{"formula": "Bi1 In3", "sg": "Fm3̄m", "case": "on the lattice of Li3Bi", "xc": "PBE+D3(BJ)", "calculated E_g [eV]": 0.00}
{"formula": "Sr2GaTaO6", "sg": "Fm-3m", "case": "+3% biaxial strain in the (110) plane, other dimensions held", "xc": "GLLB-SC", "calculated E_g [eV]": 6.35}
{"formula": "Mo1 Te4 W1", "sg": "P6̄m2", "case": "+1% biaxial strain in the (0001) plane", "xc": "HSE06@PBE", "calculated E_g [eV]": 1.07}
{"formula": "Al2O3", "sg": "Fdd2", "xc": "HSE03", "calculated E_g [eV]": 5.88, "observed": "Al2O3 (hR10, R-3c): band gap = 8.7 eV (ceramic, >99% purity)"}
{"formula": "Al1 Co1 Cu1", "sg": "Imma", "case": "at 12 GPa", "xc": "r²SCAN", "calculated E_g [eV]": 0.00}
{"formula": "Al1 Ga1 In2 P4", "sg": "R3m", "case": "at 3 GPa", "xc": "GW (G0W0@PBE)", "calculated E_g [eV]": 1.80, "observed": "Al0.25Ga0.25In0.5P (alloy, F-43m) at ambient pressure: band gap = 2.25 eV (disordered alloy, at direct-indirect crossover composition)"}
{"formula": "Ba1 Ge6 N8", "sg": "Imm2", "xc": "GLLB-SC", "calculated E_g [eV]": 4.69}
{"formula": "CdHg3Se4", "sg": "P-43m", "xc": "mBJ", "calculated E_g [eV]": 0.47}
{"formula": "ScTl2P2As", "sg": "P-6m2", "xc": "r²SCAN", "calculated E_g [eV]": 0.00}
{"formula": "hcp elemental magnesium", "case": "+0.75% uniaxial strain along [11-20]", "xc": "PBEsol", "calculated E_g [eV]": 0.00, "observed": "unstrained Mg (P63/mmc): band gap = 0 eV (a metal, no gap)"}
{"formula": "tetragonal thallium monosulfide", "sg": "I4/mcm", "case": "at 8 GPa", "xc": "r²SCAN", "calculated E_g [eV]": 0.00, "observed": "TlS (I4/mcm) at ambient pressure: band gap = 1.1 eV (single crystal)"}
{"formula": "In3P2As", "sg": "P3m1", "xc": "PBEsol", "remark": "doubtful: the gap is so narrow that the bands may be crossed or inverted", "calculated E_g [eV]": 0.08}
{"formula": "Al1 La2 Lu1 O6", "sg": "Pm", "case": "+0.8% biaxial strain in the (001) plane", "xc": "PBE", "calculated E_g [eV]": 3.38}
{"formula": "Ba2 O6 Ti1 Zr1", "sg": "Fm3̄m", "case": "+3% uniaxial strain along [001]", "xc": "GW (G0W0@PBE)", "calculated E_g [eV]": 3.73, "observed": "unstrained Ba2 O6 Ti1 Zr1 (alloy, Pm-3m): band gap = 3.3 eV (diffuse reflectance)"}
{"formula": "Hf2 N5 Nb3", "sg": "I4/mmm", "xc": "PBEsol", "calculated E_g [eV]": 0.00}
{"formula": "Au3 Be4 In1", "sg": "R3", "xc": "PBEsol", "calculated E_g [eV]": 0.00}
{"formula": "S1 Se2 Zn3", "sg": "Cmc2₁", "case": "-3% biaxial strain in the (100) plane", "xc": "r²SCAN", "calculated E_g [eV]": 2.30}
{"formula": "HfTi2", "sg": "C2/m", "case": "-1.2% uniaxial strain along [001]", "xc": "PBE", "calculated E_g [eV]": 0.00}
{"formula": "Cd5 S3 Se3 Zn1", "sg": "P3m1", "xc": "LDA", "calculated E_g [eV]": 0.54}
{"formula": "Hf1 O4 Zr1", "sg": "I4̄m2", "xc": "LDA (VWN)", "calculated E_g [eV]": 3.97}
{"formula": "Ge1 O8 Si1 W2", "sg": "Pmmm", "xc": "LDA", "calculated E_g [eV]": 0.00}
{"formula": "As1 Eu1 P1 Zn2", "sg": "P3m1", "xc": "PBE", "calculated E_g [eV]": 0.00}
{"formula": "La3AgSiS7", "sg": "P63", "case": "-0.5% biaxial strain in the (0001) plane", "xc": "PBE", "calculated E_g [eV]": 1.97}
{"formula": "TiO2", "sg": "P42/mnm", "case": "on the lattice of GeO2", "xc": "GW (G0W0@PBEsol)", "calculated E_g [eV]": 3.46, "observed": "unstrained TiO2 (rutile, P42/mnm): band gap = 3.0 eV (direct)"}
{"formula": "Al1 In2 N4 Y1", "sg": "Fmm2", "xc": "PBEsol", "remark": "doubtful: it relaxed to a cell whose proportions differ from the given one's by over 8%", "calculated E_g [eV]": 1.13}
{"formula": "Cu1 Li1 Na2 Se2", "sg": "P6̄m2", "case": "+1% biaxial strain in the (0001) plane, other dimensions held", "xc": "rVV10", "calculated E_g [eV]": 0.20}
{"formula": "Hf1 K2 Mg1 O4", "sg": "C2/m", "case": "+1% uniaxial strain along [001]", "xc": "PBE0@PBE", "calculated E_g [eV]": 6.38}
{"formula": "Se4 Te2 Zr3", "case": "2D slab", "xc": "LDA", "calculated E_g [eV]": 0.00}
{"formula": "Mg4SeTe3", "sg": "P3m1", "case": "-0.5% biaxial strain in the (0001) plane", "xc": "PW91", "calculated E_g [eV]": 2.00}
{"formula": "Al1 B3 N4", "sg": "P6̄m2", "xc": "PBE+D3(BJ)", "calculated E_g [eV]": 2.90}
{"formula": "B27 titanium monosilicide", "case": "+1% uniaxial strain along [001]", "xc": "PBE", "calculated E_g [eV]": 0.00, "observed": "unstrained TiSi (Pnma): band gap = 0 eV (metallic, no gap)"}
{"formula": "Cl4 Cu1 Hg1", "sg": "P4̄m2", "xc": "PBE+D3(BJ)", "calculated E_g [eV]": 0.00}